[revPBE+D3(BJ)] rock-salt lithium bromide (space group Fm-3m): computed smallest direct gap = 5.424 eV [measured: band gap 7.6 eV (NaCl structure)]
[PBE0@PBE] beta-trigermanium tetranitride, (0001) surface, 7.8 Å film: computed smallest direct gap = 2.507 eV
[HSE06@PBE] InGa2N3 (space group Cmc21), (100) surface, 5.0 Å film: computed smallest direct gap = 2.098 eV
[LDA] BP (space group P63/mmc), sheet, 2 layers: computed smallest direct gap = 0.297 eV [measured: BP (F-43m): smallest direct gap 4.25 eV (film, photo- and electroreflectance)]
[rVV10] CuPt-ordered In0.5Al0.5P, (11-20) surface, 16.2 Å film: computed smallest direct gap = 1.427 eV [measured: In0.5Al0.5P (alloy, F-43m): smallest direct gap 2.61 eV (film, 6e+17 carriers per cm³, p-type cladding layer in laser structure, photoreflectance)]
[HSE] ordered Cd0.2Zn0.8Te (space group I-4m2): computed smallest direct gap = 1.806 eV
[HSE] NbVO5 (space group Cm), (010) surface, 9.3 Å film: computed smallest direct gap = 3.215 eV
[HSE06@PBE] zinc monoxide (ZnO), (11-20) surface, 4.9 Å film: computed smallest direct gap = 3.264 eV [measured: bulk ZnO (hexagonal, P63mc): band gap 3.3 eV]
[r²SCANh+D4] alpha-anhydrous cadmium sulfate (space group Pmn21): computed smallest direct gap = 5.279 eV
[LDA] 2H-molybdenum(IV) telluride (space group P63/mmc), 2D sheet, 2 layers: computed smallest direct gap = 1.040 eV [measured: bulk MoTe2 (P63/mmc): smallest direct gap 1.06 eV (spectroscopic ellipsometry)]
[HSE06@PBE] SnGe3Se2Te2 (space group Cm), (010) surface, 10.3 Å film: computed smallest direct gap = 0.990 eV
[PBE+D4] wurtzite gallium monoarsenide, (11-20) surface, 4.0 Å film: computed smallest direct gap = 1.776 eV [measured: bulk GaAs (F-43m): band gap 1.43 eV (bulk)]
[HSE06@PBE] M'-yttrium orthotantalate, (010) surface, 11.1 Å film: computed smallest direct gap = 6.117 eV [measured: bulk YTaO4 (C2/c): band gap 5.0 eV (transmittance)]
[GGA-PBE] roquesite (copper indium disulfide), (110) surface, 9.9 Å film: computed smallest direct gap = 0.606 eV [measured: bulk CuInS2 (chalcopyrite, I-42d): band gap 1.55 eV (direct)]
[HSE06@PBE] ZrSn2S6 (space group C2/m), 2D sheet, 1 layer: computed smallest direct gap = 2.428 eV
[HSE06@PBE] ordered Ga0.5Al0.5N (space group P3m1), (11-20) surface, 6.2 Å film: computed smallest direct gap = 3.601 eV
[PW91] ordered In0.5Al0.5N (space group I-42d), (110) surface, 6.6 Å film: computed smallest direct gap = 1.345 eV [measured: In0.5Al0.5N (alloy, wurtzite, P63mc): optical gap 2.56 eV (film, sputtered on sapphire, degenerate n-type 10^20-10^21 cm-3, Burstein-Moss shifted)]
[GGA-PBEsol] PbRuO4 (space group P-421m), (100) surface, 4.7 Å film: computed smallest direct gap = 0.277 eV
[GGA-PBE] ordered Si0.5Ge0.5O2 (space group Cmmm), (100) surface, 6.1 Å film: computed smallest direct gap = 3.048 eV
[GGA-PBEsol] LaYV2O8 (space group I-4m2), (100) surface, 3.6 Å film: computed smallest direct gap = 3.517 eV
[HSE06@PBE] zirconium orthogermanate (ZrGeO4), film, in (001) orientation,, about 11 Å thick: computed smallest direct gap = 5.618 eV
[PBE0@PBE] scheelite-type lead tungsten oxide (space group I41/a): computed smallest direct gap = 5.303 eV [measured: band gap 3.9 eV (scheelite)]
[vdW-DF2] Li2ZrMoO6 (space group R-3), (11-20) surface, 5.1 Å film: computed smallest direct gap = 3.393 eV
[WC] InGaAsSb (space group R3m), (11-20) surface, 4.3 Å film: computed smallest direct gap = 1.615 eV